Calculated properties

## Ag2PbCdCl6 (R3, no. 146)
HSE06+BSE results
binding energy of the lowest zero-momentum exciton: 0.767 eV
refractive index n at 589 nm with electron-hole interaction: 2.152

## BeAg2SiTe4 (I-4, no. 82)
r²SCAN results
directionally averaged hole effective mass (harmonic mean): 0.273 m_0

## Cu2PbCl6 (R3, no. 146)
rVV10 results
formation energy from the elements: -0.80 eV per atom

## SrPbNb2O8 (C2/m, no. 12)
GGA-PBEsol results
remark: without LO-TO splitting
ω_max(Γ): 888 1/cm

## NaLi2Se2S7 (Imm2, no. 44)
r²SCAN results
DOS within ~0.4 eV of E_F: 0.177 states/eV per atom
maximum phonon frequency at Γ (simulation cell): 545.5 1/cm

## InPCl6 (P312, no. 149)
BEEF-vdW results
directionally averaged hole effective mass (harmonic mean): 3.411 m_0

## Pb2MnI6 (P-31m)
r²SCAN results
largest on-site spin moment: 4.481 μ_B

## NbPt (P2/m, no. 10)
GGA-PBEsol results
Debye temperature from elastic constants: 378.2 K

## VW2C2 (Immm, no. 71)
SevenNet-l3i5 (machine-learned potential) results
minimum optical phonon frequency ω_min at the Γ point (imaginary modes negative): 91.68 1/cm

## Hf2AlN MAX phase
MACE-MPA-0 (machine-learned potential) results
minimum optical phonon frequency ω_min at the Γ point (imaginary modes negative): 51.69 1/cm

## SnSe (P3m1, no. 156), +2.4% (0001) biaxial strain, out-of-plane dimension fixed
rVV10 results
remark: doubtful: it relaxed to a cell whose proportions differ from the given one's by over 8%
E_strain: 6.228 meV/atom
half-trace of the in-plane stress tensor (compression negative): 1.390 GPa

## Ta2Co (I4/mcm, no. 140), +2% (110) biaxial strain, out-of-plane dimension fixed
EAM (force field) results
minimum optical phonon frequency ω_min at the Γ point (imaginary modes negative): 66.12 1/cm

## Pt5Au (P4/mmm), at 15 GPa
GGA-PBEsol results
DOS within ~0.2 eV of E_F: 1.396 states/eV per atom

## KGeO6I (P312, no. 149)
optB86b-vdW results
computed bandgap energy: 2.48 eV

## BaLaCd2Sn2 (P-3m1, no. 164)
r²SCAN results
remark: doubtful: it relaxed to a cell whose proportions differ from the given one's by over 8%
volume: 31.6 Å3/atom

## Ba2GeO4 (I4/mmm, no. 139), using the Ba2SnO4 cell parameters
HSE results
computed bandgap energy: 3.58 eV

## YAu2Si2 (I4/mmm, no. 139)
r²SCAN results
remark: without LO-TO splitting
ω_max(Γ): 485 1/cm

## LaScO3 (Imma, no. 74)
r²SCAN results
minimum optical phonon frequency ω_min at the Γ point (imaginary modes negative): 79.02 1/cm

## AgLi2AsS4 (I-42m)
GGA-PBEsol results
static dielectric constant: 8.6

## AlTaPt2 (Pmm2, no. 25)
PET-OMAD-S (machine-learned potential) results
formation energy from the elements: -0.73 eV per atom

## Ti4Mo (I4/m)
HSE results
formation energy from the elements: -0.01 eV per atom

## PbGeSi4 (P3m1, no. 156)
PET-OMAD-S (machine-learned potential) results
remark: without LO-TO splitting
ω_max(Γ): 471 1/cm

## Ti3Ta3Si4 (Amm2)
optB86b-vdW results
DOS within ~0.2 eV of E_F: 0.336 states/eV per atom

## PbFe2S4 (I4/m, no. 87)
HSE03 results
computed bandgap energy: 1.53 eV

## WSi2 (Fddd, no. 70)
GGA-PBEsol results
DOS within ~0.2 eV of E_F: 0.311 states/eV per atom

## TiNb2Ru2N5 (P3m1, no. 156)
GGA-PBEsol results
DOS within ~0.2 eV of E_F: 0.651 states/eV per atom

## Ta3Pd2 (I4/mmm)
r²SCAN results
formation energy from the elements: -0.31 eV per atom

## Sc2HfInC (P4/mmm, no. 123)
r²SCAN results
lattice parameter along the a axis: 4.523 Å
unit cell dimension c: 4.511 Å
theoretical density: 7.111 g/cc
mean nearest-neighbor separation: 2.446 Å
shortest In nearest-neighbour distance: 3.194 Å
longest In–X distance (X = first-shell neighbor): 3.198 Å

## BaHgSe2 (Amm2), -1% uniaxial strain along [100]
GGA-PBEsol results
volume: 30.2 Å3/atom
experimental value: unstrained BaHgSe2 (Pmc21): volume = 30.76 Å³/atom (153 K, diffraction)

## Sn4SSeTe2 (R3m, no. 160), (11-20) plane strained biaxially by +3.6%
optB88-vdW results
half-trace of the in-plane stress tensor (compression negative): 1.658 GPa

## BaMg2CdGa (I4mm)
r²SCAN results
computed bandgap energy: 0.00 eV

## Hf3WC4 (Pm-3m, no. 221)
LAK results
volume: 12.0 Å3/atom